Computed values

BaMgAu2Zn [No. 119] was studied in optB86b-vdW, where its DOS within ~0.2 eV of EF equals 0.422 states/eV per atom.

LaSiAl [No. 194] (on the lattice of LaGaAl) was studied in DFT-PBEsol (remark: doubtful), where its DOS within ~0.2 eV of EF equals 0.306 states/eV per atom and its free-carrier plasma energy in the c direction equals 1.831 eV. In the lab, unstrained LaSiAl (I41md) shows a plasma energy of 1.49 eV (single crystal, 295 K, infrared reflectivity).

Within DFT (r2SCAN), Ti4GaSnN2 [No. 187] is found to have a DOS within ~0.2 eV of EF of 0.524 states/eV per atom.

Sc2HfIr2 [No. 164] was studied in HSE12s, where its DOS within ~0.2 eV of EF equals 0.534 states/eV per atom, its Hill shear modulus equals 57.31 GPa, its Young's modulus E in the Hill approximation equals 152.0 GPa, its elastic tensor component C11 equals 229.7 GPa, its elastic tensor component C12 equals 113.0 GPa and its elastic tensor component C13 equals 115.0 GPa.

Co2NiSi3 [No. 12] was studied in DFT (LDA), where its DOS within ~0.2 eV of EF equals 0.589 states/eV per atom.

ordered MoGe0.2Si0.8 [No. 123] was studied in r²SCAN+rVV10+SOC (remark: doubtful), where its DOS within ~0.2 eV of EF equals 1.013 states/eV per atom.

Within DFT (LDA), WRu4Al3 [No. 123] is found to have a DOS within ~0.2 eV of EF of 0.346 states/eV per atom.

Within HISS, Zr3N2 [No. 166] is found to have a DOS within ~0.2 eV of EF of 0.241 states/eV per atom.

Ti6GaC [No. 148] was studied in DFT (LDA), where its DOS within ~0.2 eV of EF equals 1.052 states/eV per atom.

Cu2Te2S [C2/m] was studied in DFT (r2SCAN), where its DOS within ~0.2 eV of EF equals 0.419 states/eV per atom.

CrMn2Ni [No. 123] was studied in DFT (r2SCAN) (remark: doubtful), where its DOS within ~0.2 eV of EF equals 0.515 states/eV per atom, its average Fermi velocity equals 3.699 10⁵ m/s, its spin polarization near EF equals -15.24 % and its highest spin magnetic moment among all atomic sites equals 3.770 μB.

Hf4IrAu [No. 123] (+3% uniaxial strain along [001], other dimensions held) was studied in hybrid DFT (HSE06), where its DOS within ~0.2 eV of EF equals 0.344 states/eV per atom, its elastic strain energy equals 10.00 meV per atom and its uniaxial stress (tension positive) equals 5.649 GPa.

Within r²SCAN+rVV10, ScTiCo4 [F-43m] (on the lattice of ScHfCo4) (remark: doubtful) is found to have a DOS within ~0.2 eV of EF of 0.852 states/eV per atom, a spin polarization near EF of -28.84 % and a highest spin magnetic moment among all atomic sites of 1.495 μB.

Within DFT-PBEsol, MnFe2Pt [R-3m] (remark: not the ground state) is found to have a DOS within ~0.2 eV of EF of 1.123 states/eV per atom, an average Fermi velocity of 2.598 10⁵ m/s, a spin polarization near EF of 9.13 %, a Hill shear modulus of 71.38 GPa, a Young's modulus E in the Hill approximation of 189.0 GPa and an elastic tensor component C11 of 334.9 GPa.

Within DFT (r2SCAN), InCu2Sn4 [No. 166] (-2% biaxial strain in the (11-20) plane) is found to have a DOS within ~0.2 eV of EF of 0.361 states/eV per atom, an elastic strain energy of 4.766 meV per atom and an average of the two in-plane principal stresses (tension taken as positive) of -1.664 GPa.

Within DFT (r2SCAN), PtBiTe [No. 31] (+0.8% uniaxial strain along [001]) is found to have a DOS within ~0.2 eV of EF of 0.511 states/eV per atom, an elastic strain energy of 0.543 meV per atom and a uniaxial stress (tension positive) of 0.776 GPa.

PtSb2 [No. 225] was studied in DFT (r2SCAN), where its DOS within ~0.2 eV of EF equals 0.308 states/eV per atom.

MgLiTe2 [No. 38] was studied in DFT (LDA), where its DOS within ~0.2 eV of EF equals 0.421 states/eV per atom and its average Fermi velocity equals 6.520 10⁵ m/s.

Within DFT (r2SCAN), HfAg5 [No. 123] (+1% biaxial strain in the (001) plane) is found to have a DOS within ~0.2 eV of EF of 0.543 states/eV per atom and an average of the two in-plane principal stresses (tension taken as positive) of 0.754 GPa.

Within PBEsol+D3(BJ), BiSbTe [No. 12] (at 1 GPa) is found to have a DOS within ~0.2 eV of EF of 0.189 states/eV per atom.

AuAsTe4 [C2/m] (+0.75% uniaxial strain along [100]) was studied in DFT (r2SCAN), where its DOS within ~0.2 eV of EF equals 0.496 states/eV per atom, its elastic strain energy equals 0.175 meV per atom and its uniaxial stress (tension positive) equals 0.299 GPa.

ScAg2In [Fm-3m] was studied in r²SCAN-L, where its DOS within ~0.2 eV of EF equals 0.403 states/eV per atom and its average Fermi velocity equals 6.064 10⁵ m/s.

HfNbC2 [P-6m2] was studied in hybrid DFT (HSE06), where its DOS within ~0.2 eV of EF equals 0.221 states/eV per atom and its average Fermi velocity equals 7.328 10⁵ m/s.

ZnSbAs [No. 156] (on the lattice of HgSbAs) was studied in optB86b-vdW, where its DOS within ~0.2 eV of EF equals 0.379 states/eV per atom and its average Fermi velocity equals 7.655 10⁵ m/s.

Ag2HgSiSe3Te [No. 8] (+1.5% biaxial strain in the (001) plane, other dimensions held) was studied in DFT-PBEsol, where its DOS within ~0.2 eV of EF equals 0.074 states/eV per atom, its elastic strain energy equals 3.721 meV per atom and its average of the two in-plane principal stresses (tension taken as positive) equals 1.478 GPa.

Within DFT-PBEsol, Cd2Zn3Al [No. 166] (on the lattice of Mg2Zn3Al) is found to have a DOS within ~0.2 eV of EF of 0.338 states/eV per atom, a ħω_p (directional average) of 8.639 eV, a basal-plane Drude plasma energy ħω_p of 8.595 eV, a free-carrier plasma energy in the c direction of 8.727 eV, a ρ × λ (directional average) of 7.813 10⁻¹⁶ Ω m² and a resistivity–mean free path product in the basal plane of 7.895 10⁻¹⁶ Ω m².

Within r²SCAN+D3(BJ), NbTi2Se6 [R-3] is found to have a DOS within ~0.2 eV of EF of 0.462 states/eV per atom.

Ta2Mo [No. 129] was studied in DFT (LDA), where its DOS within ~0.2 eV of EF equals 0.850 states/eV per atom.

Within DFT (r2SCAN), MgZrGa2 [No. 123] is found to have a DOS within ~0.2 eV of EF of 0.283 states/eV per atom, an average Fermi velocity of 7.568 10⁵ m/s, a ħω_p (directional average) of 5.522 eV, a basal-plane Drude plasma energy ħω_p of 5.323 eV, a free-carrier plasma energy in the c direction of 5.899 eV and a ρ × λ (directional average) of 14.90 10⁻¹⁶ Ω m².

Ta2Nb3W [No. 166] was studied in WC, where its DOS within ~0.2 eV of EF equals 0.441 states/eV per atom.

TaGeP [No. 129] was studied in N12, where its DOS within ~0.2 eV of EF equals 0.216 states/eV per atom.

Within DFT (LDA), WZn2Ga [P4/mmm] is found to have a DOS within ~0.2 eV of EF of 0.601 states/eV per atom and an average Fermi velocity of 4.021 10⁵ m/s.